DFT results

[r²SCAN] tetragonal ordered Sn0.5Ge0.5Se (No. 123): V/N = 24.8 Å³/atom
[DFT-LDA] trigonal ordered CaAuAs0.5Sb0.5 (No. 156) (remark: doubtful: it includes the strain energy of another functional's geometry): formation energy = -0.87 eV atom⁻¹
[GGA-PBEsol] orthorhombic Ag2AlZn5 (No. 55), +3% biaxial strain parallel to (010), zero out-of-plane strain: density of states N(E) averaged over approximately EF ± 0.4 eV = 0.308 states/eV per atom, average in-plane stress (σxx + σyy)/2 (tensile > 0) = 4.888 GPa
[DD-RSH-CAM] triclinic C6H5FN2 (No. 2): calculated min. direct gap = 6.416 eV
[HSE] tetragonal Al6IrNiRu4 (No. 99): density of states N(E) averaged over approximately EF ± 0.4 eV = 0.380 states/eV per atom
[r²SCAN] orthorhombic ordered Hf1.5Ti0.5Cu3 (No. 38), using the Hf3TiPt6 cell parameters: density of states N(E) averaged over approximately EF ± 0.2 eV = 0.577 states/eV per atom, spin polarisation of the electronic states near the Fermi level = 0.79 %, maximum site-projected spin moment = 0.946 Bohr magnetons
[r²SCAN] YSc2Sb3 (I4/mmm): elastic stiffness coefficient c33 = 156.5 GPa, elastic stiffness coefficient c44 = 28.34 GPa, Poisson's ratio (Hill) = 0.251, isotropic aggregate VP = 4.648 km/s, transverse elastic wave velocity in the polycrystal = 2.681 km/s, θD from the mean sound velocity = 295.1 K
[MACE-MPA-0 (machine-learned potential)] tetragonal NiRu2Sn (No. 123) (remark: without LO-TO splitting): top zone-centre optical mode = 211 cm^-1
[r²SCAN] monoclinic O12Pd2SeSr2Te (No. 5): V/N = 13.6 Å³/atom
[HSE] cubic BeHg3S4 (No. 215), +2.4% biaxial strain parallel to (001), zero out-of-plane strain: calculated min. direct gap = 1.348 eV, E_strained − E_unstrained = 11.01 meV atom⁻¹, average in-plane stress (σxx + σyy)/2 (tensile > 0) = 3.131 GPa
[r²SCAN] monoclinic BaFeO6Se (No. 5), UUDD spin arrangement: maximum site-projected spin moment = 1.765 Bohr magnetons, ΔE vs. the FM-start solution = 7.772 meV per Fe atom
[rev-vdW-DF2] trigonal ordered SnW0.5Mo0.5S4 (No. 156): V/N = 20.1 Å³/atom
[TM] tetragonal GePbTe6 (No. 123), (110) in-plane biaxial strain of +1.6%: density of states N(E) averaged over approximately EF ± 0.2 eV = 0.404 states/eV per atom
[PET-OMat-S (machine-learned potential)] tetragonal Ag2CdSnTe4 (No. 121), uniaxial strain ε = -2% along [001]: V/N = 34.8 Å³/atom
[GGA-PBEsol] hexagonal HfN (No. 189), (0001) in-plane biaxial strain of +1.5%: density of states N(E) averaged over approximately EF ± 0.2 eV = 0.638 states/eV per atom, E_strained − E_unstrained = 7.745 meV atom⁻¹, average in-plane stress (σxx + σyy)/2 (tensile > 0) = 6.942 GPa
[HSE] orthorhombic Hg2PbSTe2 (No. 44), using the PbCd2STe2 cell parameters: calculated min. direct gap = 1.248 eV
[MS0] orthorhombic Co5Ga (No. 65), without spin polarization: density of states N(E) averaged over approximately EF ± 0.4 eV = 1.215 states/eV per atom
[MEAM (force field)] Ag7Cu (R-3m): lowest zone-center optical phonon frequency (negative if imaginary) = 29.63 cm^-1
[GGA-PBEsol] tetragonal BePb4S3Se2 (No. 139): harmonic average of the effective mass of holes over crystal directions = 0.416 m_0
[HSE] orthorhombic Ag2GeSTe2 (No. 36), uniaxial strain ε = +1.6% along [100]: calculated energy band gap = 0.72 eV
[PET-OMat-S (machine-learned potential)] hexagonal MnNi5 (No. 189): formation energy = -0.05 eV atom⁻¹
[r²SCAN] PdF2 (Fm-3m): V/N = 12.2 Å³/atom; vs expt.: PdF2 (P42/mnm): volume = 13.64 Å³/atom (diffraction)
[GGA-PBEsol] Fe7Cu (Fm-3m) (remark: doubtful): bulk modulus B0 = 213 GPa
[HSE06+D3(BJ)] hexagonal NbS2Se6W3 (No. 187): density of states N(E) averaged over approximately EF ± 0.4 eV = 0.147 states/eV per atom